We ran WC on monoclinic ordered Cd0.5Zn0.5Se0.75Te0.25 (No. 6) and found that its conduction-band effective mass is 0.06 m_0. When monoclinic Co2NiAl3 (No. 12) (-4.5% equibiaxial strain in (001)) is calculated with r2SCAN, the lowest optical phonon frequency at Γ (imaginary shown as negative) is 196.2 1/cm. When Ba2ZrSnO6 (Fm-3m) (at 4.5 GPa) is calculated with PBEsol, the mean atomic volume is 13.9 Å^3/atom. We ran optB88-vdW on monoclinic Pb2SnZnSe4 (No. 6) and found that its mean atomic volume is 31.1 Å^3/atom. When delafossite InCuO2 (R-3m) is calculated with HSEsol, the theoretical energy gap is 1.61 eV. We ran LDA on orthorhombic Ta3TiC4 (No. 47) and found that its mean atomic volume is 10.6 Å^3/atom. When tetragonal ordered Hf0.5Ti2.5WZn2 (No. 139) is calculated with AM05 (remark: doubtful: it includes the strain energy of another functional's geometry), the heat of formation is -0.16 eV atom⁻¹. We ran HSE06 on rhombohedral ordered Sc0.4In0.2Al0.4N (No. 160) and found that its Θ_D (elastic) is 805.9 K. When orthorhombic V3Mo2 (No. 69) is calculated with r2SCAN, the a-axis length is 4.314 Å, the cell length b is 4.311 Å, the unit-cell parameter c is 15.13 Å, the crystallographic density D_x is 8.135 g/cm^3, the mean nearest-neighbour (NN) spacing is 2.626 Å and the mean separation ⟨d⟩ between molybdenum and its 8 closest neighbors is 2.634 Å. We ran PBEsol on orthorhombic sulfur dioxide (No. 43) (remark: without LO-TO splitting) and found that its highest optical phonon frequency at Γ is 1235 1/cm. When SO2 (Aea2) is measured, the highest zone-centre phonon is 1322 cm⁻¹ (infrared absorption). When hexagonal close-packed palladium is calculated with PET-OMAD-S (machine-learned potential), the mean atomic volume is 14.6 Å^3/atom. When Pd (Fm-3m) is measured, the volume is 14.71 Å³/atom (diffraction). When Tl3AsO4 (P63) is calculated with SevenNet-0 (machine-learned potential), the mean atomic volume is 24.0 Å^3/atom. We ran rVV10 on hexagonal TeAsI (No. 186) and found that its heat of formation is -0.30 eV atom⁻¹. We ran r2SCAN on BaSr3Cl4Br4 (I4mm) (remark: without LO-TO splitting) and found that its highest optical phonon frequency at Γ is 184 1/cm. When cubic TiPtCuAl (No. 216) (constrained to the TiNiCuAl lattice) is calculated with r2SCAN, the mean nearest-neighbour (NN) spacing is 2.559 Å and the avg. NN distance at the Pt site (8 neighbors) is 2.559 Å. We ran PBEsol on rhombohedral BeCd3STe3 (No. 160) and found that its mean atomic volume is 28.6 Å^3/atom. When monoclinic Hg2Ge2N3As (No. 5) is calculated with PET-OMat-S (machine-learned potential), the mean atomic volume is 17.3 Å^3/atom. When rhombohedral AlBN2 (No. 160) (external pressure of 3 GPa) is calculated with r2SCAN (remark: without LO-TO splitting), the highest optical phonon frequency at Γ is 1035 1/cm. When monoclinic LaCuSnS3 (No. 11) (-1% equibiaxial strain in (001)) is calculated with PBEsol, the lowest optical phonon frequency at Γ (imaginary shown as negative) is 42.71 1/cm, the mean clamped-ion dielectric constant is 9.594 and the long-wavelength refractive index n_∞ averaged over polarisation directions is 3.098. We ran PET-MAD-S 1.6+D3(BJ) (machine-learned potential) on two-layer pseudowollastonite (calcium metasilicate) (ε_[001] = +2.4%, uniaxial) and found that its mean atomic volume is 13.1 Å^3/atom. In experiments on unstrained CaSiO3 (C2/c), the volume is 13.27 Å³/atom (diffraction). We ran rVV10 on trigonal HfSn2Te6 (No. 164) (-1% equibiaxial strain in (0001)) and found that its DOS within ~0.2 eV of E_F is 0.521 states/eV per atom, its strain-induced change in total energy is 1.028 meV/atom and its mean in-plane stress (negative in compression) is -0.584 GPa. We ran PBEsol on hexagonal Zr4GaC2S (No. 187) (remark: doubtful) and found that its phonon-limited in-plane resistivity ρ_ab at 300 K is 21.35 μΩ·cm. When rhombohedral ordered Mg0.25Hg0.25Zn0.5S (No. 160) (-1.2% equibiaxial strain in (0001)) is calculated with r²SCAN+D4, the strain-induced change in total energy is 2.334 meV/atom and the mean in-plane stress (negative in compression) is -1.459 GPa. We ran PBEsol on monoclinic MgPbSn4Se5S (No. 6) and found that its heat of formation is -0.57 eV atom⁻¹. We ran HSE06 on tetragonal LiCo2GaSe4 (No. 121) and found that its mean atomic volume is 22.9 Å^3/atom. We ran HSE06 on NbRh (P4/mmm) (+0.8% biaxial strain in the (100) plane) and found that its DOS within ~0.2 eV of E_F is 0.695 states/eV per atom, its mean Fermi velocity ⟨v_F⟩ is 7.140 10⁵ m/s, its strain-induced change in total energy is 3.212 meV/atom and its mean in-plane stress (negative in compression) is 4.022 GPa. We ran LDA on trigonal TiWSSe3 (No. 156) and found that its DOS within ~0.2 eV of E_F is 0.336 states/eV per atom. We ran HSE06 on tetragonal La2TiNbGe2 (No. 115) and found that its DOS within ~0.2 eV of E_F is 0.562 states/eV per atom. We ran PBEsol on MoPt (Pmma) and found that its a-axis length is 4.454 Å, its cell length b is 2.718 Å, its unit-cell parameter c is 4.914 Å, its crystallographic density D_x is 16.25 g/cm^3 and its mean nearest-neighbour (NN) spacing is 2.718 Å. In experiments on it, a = 4.475, b = 2.729, c = 4.914 Å (on the paper's own axes). In experiments on MoPt (phase not stated), the density is 15.7 g/cm³ (approximate). When rhombohedral SrClBr (No. 166) (-0.5% equibiaxial strain in (11-20)) is calculated with r2SCAN (remark: without LO-TO splitting), the highest optical phonon frequency at Γ is 177 1/cm. When ZrTa2W3 (P2/m) is calculated with AM05, the DOS within ~0.2 eV of E_F is 1.020 states/eV per atom. When monoclinic NaSr2LaSe4 (No. 10) ((001) in-plane biaxial strain of -1.5%, no out-of-plane cell relaxation) is calculated with M06-SX, the theoretical direct band gap is 2.413 eV.